First-principles data

InGa₂As₃ [No. 119] | DFT (r2SCAN) | lowest zone-centre optic mode frequency (negative when imaginary): 60.28 cm⁻¹ | Tr(κL)/3 at 300 K: 20.13 W/m-K | κL perpendicular to c at 300 K: 22.08 W/m-K | κL,c(300 K): 16.23 W/m-K | isotopically pure lattice thermal conductivity κ_pure at 300 K, averaged over x, y and z: 20.32 W/m-K
Zr2Pd4HgAu [Cmmm] | DFT (r2SCAN) | E_f: -0.67 eV/atom
RbZnP [P-6m2] | DSH | theoretical VBM–CBM gap: 1.50 eV
Zr₂Co₂BiSb [No. 115], 1/1 superlattice | PET-OMat-S (machine-learned potential) | G_VRH: 73.90 GPa | Young's modulus (Voigt–Reuss–Hill average): 182.8 GPa | νH: 0.237 | polycrystalline longitudinal sound velocity: 4.891 km s⁻¹ | S-wave velocity of the polycrystalline material: 2.873 km s⁻¹ | Debye characteristic temperature from elastic data: 352.2 K
RbFeO3 [R-3m] | MACE-MPA-0 (machine-learned potential) | volume: 16.8 Å³/atom
TaPd₅ [No. 65], ε_biax = +1.6% in the (010) plane | PBEsol+DMFT | maximum long-time d-shell magnetic moment in the paramagnetic phase: 0.019 μB | largest instantaneous d-shell magnetic moment: 0.740 μB | mass enhancement factor: 1.024
Mo₂Pd₅Ir [No. 38], shear strain of +3.38% between the [100] and [001] directions | MS-B86bl | theoretical VBM–CBM gap: 0.00 eV
LaCoO3 [R-3c] | hybrid DFT (HSE06) | theoretical VBM–CBM gap: 2.64 eV [measured: band gap = 0.5 eV (perovskite, low-spin state, t2g to eg gap)]
Mg2C3 [Pnnm] | DFT (r2SCAN) | cell parameter a: 5.263 angstrom | length of lattice vector b: 6.402 angstrom | lattice parameter c: 3.717 angstrom | ρ: 2.244 g/cm3 | mean nearest-neighbour distance: 1.671 angstrom | average distance between Mg and its 5 nearest neighbours: 2.282 angstrom [measured: a = 5.279 Å (powder X-ray diffraction, on the paper's own axes), density = 2.21 g/cm³ (X-ray density)]
Rb4Br3I [Cmmm] | r2SCAN+D3(BJ)-ATM | theoretical VBM–CBM gap: 4.48 eV
ReMoS₃Te [No. 156], P = 3 GPa | rVV10 | lowest zone-centre optic mode frequency (negative when imaginary): 31.04 cm⁻¹
YGaCO [No. 166] | rev-vdW-DF2 | theoretical smallest valence-to-conduction band gap at the same k-point: 1.730 eV
TaNb₂Se₆H₃ [No. 8] | HSE06+D3 | volume: 16.7 Å³/atom
Mg₃Cd₂HgS₆ [No. 156] | optB86b-vdW | directional harmonic mean hole mass ⟨1/mh*⟩⁻¹: 0.438 m_e
Ba₃Cu₂AgO₆ [No. 12] | DFT-PBEsol | bulk modulus K: 105 GPa
ordered NiGa₀.₅Al₀.₅ [No. 225] | TPSS | volume: 11.9 Å³/atom
GdCuO2 [P63/mmc] | hybrid DFT (HSE06) | theoretical VBM–CBM gap: 3.82 eV
Zr₃Nb₂MoN₆ [No. 156] | hybrid DFT (HSE06) | volume: 11.0 Å³/atom
L12 TiPd₃, ε_biax = +0.75% in the (111) plane | DFT (r2SCAN) | theoretical VBM–CBM gap: 0.00 eV
Ca2NI [P63/mmc], +2% biaxial strain in the (10-10) plane | DFT (r2SCAN) | lattice parameter c: 14.80 angstrom | ρ: 3.916 g/cm3 | mean nearest-neighbour distance: 2.687 angstrom | shortest Ca–X distance (X in the first shell): 2.474 angstrom | longest Ca bond length in the first coordination shell: 2.536 angstrom | (101̄0) out-of-plane strain: -0.961 %
Bi2O2S [Pnnm] | PET-MAD-S 1.6 (machine-learned potential) (remark: without LO-TO splitting) | highest-frequency Γ mode without LO–TO splitting: 536 cm⁻¹
HfNI [No. 129] | rVV10 | theoretical VBM–CBM gap: 1.89 eV
chalcopyrite ZnSnSb₂, biaxially strained by +3.6% in the (001) plane, cell otherwise fixed | PET-OMAD-S (machine-learned potential) (remark: without LO-TO splitting) | highest-frequency Γ mode without LO–TO splitting: 178 cm⁻¹
Ba₂CdWO₆ [No. 87] | DFT (LDA) | theoretical smallest valence-to-conduction band gap at the same k-point: 3.339 eV